HfGeSi₂N₄O₂ (P1) by PBE → cell volume per atom 14.3 Å^3/atom
YVO₃ (Imma) by CHGNet 0.3.0 (machine-learned potential) → cell volume per atom 11.9 Å^3/atom; vs observed: YVO3 (Pnma): volume 11.14 Å³/atom (diffraction)
InGa₃Al₂N₆ (Cm), +2% biaxial strain parallel to (001) by HSE06@PBE → calculated smallest valence-to-conduction band gap at the same k-point 2.760 eV
SiO₂ (C2), biaxially strained by +1.5% in the (001) plane, cell otherwise fixed by HSE06@PBE → calculated Eg 7.33 eV; vs observed: unstrained SiO2 (phase not stated): band gap 8.95 eV
rock salt SrO (Fm3̄m) by GW (G0W0 from PBE) → calculated smallest valence-to-conduction band gap at the same k-point 5.044 eV; vs observed: smallest direct gap 5.79 eV (NaCl type, single crystal, 2 K, direct gap at X point)
CuCr₂O₄ (Imma) by revPBE → net magnetic moment μ 0.00 μB/atom; vs observed: CuCr2O4 (spinel): saturation moment per atom 0.103 μB (4.2 K, at 10 kOe)
ZrTi₂PdSi₄ (Pm), uniaxially strained by -3% along [010] by PET-MAD-S 1.6 (machine-learned potential) → cell volume per atom 15.6 Å^3/atom
In₄P₃Sb (Cm) by PET-OMat-S (machine-learned potential) → formation enthalpy -0.17 eV per atom
Li₂SrHfGe₂ (P6̄2m) by PBE → formation enthalpy -0.46 eV per atom
MoS₂, 2D form, in-plane εxx = εyy = -1.6% by PBE → lowest optical phonon frequency at Γ (imaginary shown as negative) 282.4 cm⁻¹
HgZnSe₂ (P3m1), -0.8% biaxial strain parallel to (101̄0) by LDA → cell volume per atom 24.7 Å^3/atom
TiCrB (P6̄2m), in the TiCrP lattice by PBE → mean nearest-neighbour distance 2.403 Å, average distance from the B site to its first coordination shell 2.452 Å
ZrTi₂N₃ (P3̄m1) by PBEsol → cell volume per atom 10.1 Å^3/atom
ScRh6C2S2 (Pm), +2% biaxial strain in the (100) plane by PBEsol → cell length a 6.516 Å, lattice parameter b 3.307 Å, cell length c 7.234 Å, ρ 8.620 g/cm³, mean nearest-neighbour distance 2.087 Å, distance from scandium to the closest atom in its first coordination shell 2.420 Å
LiAuSn2 (P-3m1) by CHGNet 0.3.0 (machine-learned potential) → cell volume per atom 23.8 Å^3/atom
Pb₃ZnS₄ (R3̄m), under 6 GPa by CHGNet 0.3.0 (machine-learned potential) → cell volume per atom 21.7 Å^3/atom